Simulation summary

Formula, Space group, Case, Theory, Remark, Formation energy [eV per atom], measured
AuCu3-type In3Tm, -, -, hybrid DFT (HSE06), -, -0.44, -
niningerite (MgS), -, geometry: r2SCAN, RPA, -, -1.76, "formation enthalpy = -348 kJ/mol (niningerite, 298.15 K)"
delta-Y2S3, -, -, r2SCAN+rVV10, -, -2.42, formation enthalpy = -1180 kJ/mol (298 K)
B20 AlPt, "P2_13, no. 198", -, B3LYP, -, -1.25, formation enthalpy = -1.04 eV/atom (298 K)
hexagonal MnPtGa, P63/mmc, -, "HSE06, corrected for spin-orbit coupling", -, -0.73, -
La2MgTiO6, P21/c, -, rVV10, -, -3.50, -
geikielite (TiMgO3), -, -, DFT-PBE, -, -2.95, "formation enthalpy = -1572 kJ/mol, or -3.258 eV/atom (powder, 298 K, quoted from thermochemical tables)"
1T-ZrS2, "P-3m1, no. 164", -, hybrid DFT (HSE06), -, -1.74, "formation enthalpy = -577.4 kJ/mol (hexagonal, 298 K)"
CdCl2-type CoCl2, -, -, revTPSS, it relaxed far from the starting structure, -0.66, "formation enthalpy = -313 kJ/mol (298 K, assessed thermochemical data)"
D8₈ Mn5Si3, -, -, rVV10, -, -0.28, formation enthalpy = -230.1 kJ/mol
alpha-MoMnO4, -, -, r2SCAN+D3, D3 may have made this false, -2.15, "formation enthalpy = -284.8 kcal/mol, or -2.058 eV/atom (298 K, solution calorimetry)"
orthorhombic In2Te3, "Imm2, no. 44", -, revPBE, -, -0.34, "In2Te3 (cubic, F-43m): formation enthalpy = -191 kJ/mol"
rock-salt ScN, -, -, hybrid DFT (HSE06), -, -2.07, formation enthalpy = -313.8 kJ/mol (298.15 K)
rhombohedral PbCs4Br6, -, -, r2SCAN+D4, -, -1.80, -
Li2Pd3B, P4332, -, RPBE, -, -0.46, -
monoclinic V2ZnBa2O8, "P2_1/c, no. 14", -, BLYP, -, -2.76, -
AlI3, P21/c, -, r2SCAN+D3, -, -0.74, formation enthalpy = -309.2 kJ/mol (single crystal)
cubic Laves phase Pt2La, -, -, DFT (r2SCAN), -, -1.15, -
B2 IrSc, -, -, hybrid DFT (HSE06), -, -1.22, "formation enthalpy = -180 kJ/mol (give or take 0.031, by direct synthesis calorimetry)"
cubic Sc2O3, Ia-3, -, HSE06+D3, -, -3.82, "formation enthalpy = -1918.8 kJ/mol, or -3.9774 eV/atom (298 K)"
monoclinic Ga2BaGe2O8, "P2_1/c, no. 14", -, BLYP, -, -2.06, -
hedenbergite (FeCaSi2O6), -, -, BLYP, -, -2.60, "formation enthalpy = -2838.8 kJ/mol, or -2.9422 eV/atom (hedenbergite, 298.15 K)"
orthorhombic SnCsI3, "Pnma, no. 62", -, vdW-DF2, it relaxed far from the starting structure, -1.03, -
ErPt3, Pm-3m, -, "PET-OMat (a learned potential that was trained on PBE), at its own relaxed structure and not DFT's", -, -1.06, "formation enthalpy = -0.9701 eV/atom (powder, direct synthesis calorimetry)"
YGa2, P6/mmm, -, DFT (r2SCAN), -, -0.77, "formation enthalpy = -204 kJ/mol (give or take 0.024, by direct synthesis calorimetry)"
monoclinic WCaSr2O6, "P2_1/c, no. 14", -, "r2SCAN, corrected for spin-orbit coupling", -, -3.05, -
trigonal Cr2N, "P-31m, no. 162", -, LAK, -, -0.29, formation enthalpy = -129 kJ/mol
NaClO3, P213, -, vdW-DF-cx, -, -0.76, "formation enthalpy = -365.8 kJ/mol, or -0.7583 eV/atom (cubic)"
tetrahedrite Cu12Sb4S13, -, -, r2SCAN+rVV10, -, -0.31, "formation enthalpy = -929.8 kJ/mol (powder, 298 K, EMF with a Cu+ solid electrolyte)"
orthorhombic VMg2BiO6, "Pnma, no. 62", -, BLYP, -, -2.44, -
LiSrBO3, P21/c, -, DFT (r2SCAN), -, -2.85, -
tetragonal BiOI, P4/nmm, -, r2SCAN0, -, -0.99, -